Computed values

RuCu<sub>3</sub>O<sub>6</sub> [R-3, no. 148] / r2SCAN / volume: 10.1 Å³ per atom
FeAlTiO5 [Cmc21] / r2SCAN+U / volume: 10.8 Å³ per atom
ScYSrTe<sub>4</sub> [P2/m, no. 10] / r2SCAN / volume: 34.9 Å³ per atom
Ag2BeGeSe4 [I-4] / r2SCAN+rVV10 / volume: 22.6 Å³ per atom
SnHf<sub>3</sub> [Cmcm, no. 63], non-spin-polarized / r2SCAN / volume: 21.5 Å³ per atom
Sc<sub>5</sub>O<sub>6</sub> [C2/m, no. 12] / r2SCAN / volume: 11.5 Å³ per atom
Al<sub>3</sub>Ca<sub>2</sub> [Fdd2, no. 43] / r2SCAN / volume: 24.4 Å³ per atom
Ba<sub>3</sub>Mn<sub>2</sub>O<sub>8</sub> (barium hypomanganate) [R-3m, no. 166] / r2SCAN / volume: 15.6 Å³ per atom; vs experimental value: volume = 15.53 Å³/atom (295 K, diffraction)
P2-NaCoO2 [P63/mmc] / r2SCAN+U / volume: 9.3 Å³ per atom
Pd<sub>4</sub>Ca<sub>2</sub>As<sub>3</sub> [I-4m2, no. 119] / r2SCAN / volume: 19.7 Å³ per atom
Ruddlesden-Popper Zr<sub>3</sub>Ba<sub>4</sub>S<sub>10</sub> [I4/mmm, no. 139] / r2SCAN+rVV10 / volume: 26.2 Å³ per atom
BiLa<sub>3</sub>O [Pm-3m, no. 221] / r2SCAN+rVV10 / volume: 25.8 Å³ per atom
InGd<sub>3</sub>O<sub>6</sub> [Ia-3, no. 206] / r2SCAN / volume: 15.1 Å³ per atom
PbBaGeO<sub>5</sub> [C2/c, no. 15] / r2SCAN / volume: 15.3 Å³ per atom
Sn3SbTe2 [Immm] / r2SCAN+rVV10 / volume: 30.3 Å³ per atom
AgMg<sub>4</sub>Ba [Pmma, no. 51] / r2SCAN / volume: 27.8 Å³ per atom